## cubic SrTiO3, Cl-for-O substitution (Cl_O), 1 in 24
r²SCAN+D3(BJ)-ATM results
remark: doubtful
ΔE_sub: 4.12 eV

## ZnO (zinc oxide)
DFT (PBEsol) results
volume: 11.8 Å^3/atom
experiment: volume = 11.90 Å³/atom (293 K, diffraction)

## MoO3 (molybdenum oxide) (Pm-3m)
DFT (PBEsol) results
volume: 13.6 Å^3/atom
experiment: MoO3 (Pnma): volume = 12.69 Å³/atom (diffraction)

## intermetallic Zr3Ga2 (P4/mbm)
DFT (PBE) results
formation energy: -0.54 eV per atom

## TiWC (titanium tungsten carbide) (P3m1), (11-20) facet, 6.0 Å film
DFT (PBE) results
mean NN distance: 2.061 Å
slab thickness between the outermost nuclei: 4.596 Å
min. internuclear distance: 2.000 Å

## ordered Mg0.25Zn0.75 (P6_3/mmc)
DFT (r2SCAN) results
remark: doubtful: the cell and its end members may not have kept one structure
ΔH_mix from the P63/mmc end members Mg and Zn: -55.89 meV atom⁻¹

## ScGaO3 (scandium gallium oxide) (R32)
DFT (PBE) results
remark: doubtful: it includes the strain energy of another functional's geometry
formation energy: -2.62 eV per atom

## KF (Fm-3m), (001) surface, 10.6 Å film
DFT (PBEsol) results
VBM depth below vacuum: 6.06 eV
experiment: KF (Fm-3m): ionisation energy = 10.44 eV (photoelectric threshold)

## LiInO2 (I41/amd), (001) surface, 9.3 Å film
DFT (r2SCAN) results
E_vac − E_CBM: 3.75 eV

## intermetallic Zr2Al (I4/mcm), neutral C in an interstitial position (C_i), under -0.8% of biaxial strain in the (001) plane, 24-atom cell, Zr-rich
DFT (PBEsol) results
formation energy: -0.44 eV

## ordered In0.5Ga0.5P0.5As0.5 (R3m), neutral Ga vacancy defect (Vac_Ga), 28-atom cell, from the pure elements
DFT (PBE) results
formation energy: 3.64 eV

## CaZn2As2 (calcium zinc arsenide) (P-3m1), (11-20) facet, 8.4 Å film
HSE06@PBE results
theoretical lowest direct bandgap: 1.537 eV

## Ni3TeP3Cl3 (R3), freestanding sheet, 1 layer
PBE+D3(BJ) results
cleaving energy: 0.55 J m-2

## GeSb2Te4 (R3m), freestanding sheet, 2 layers
r²SCAN+rVV10 results
remark: doubtful
E_vac − E_CBM: 5.16 eV

## 1T-HfSe2, freestanding sheet, 4 layers
PBE+D3(BJ) results
cleaving energy: 0.47 J m-2

## AlBN2, (11-20) film, about 7 Å thick, with As for the outermost N
rev-vdW-DF2 results
theoretical lowest direct bandgap: 1.581 eV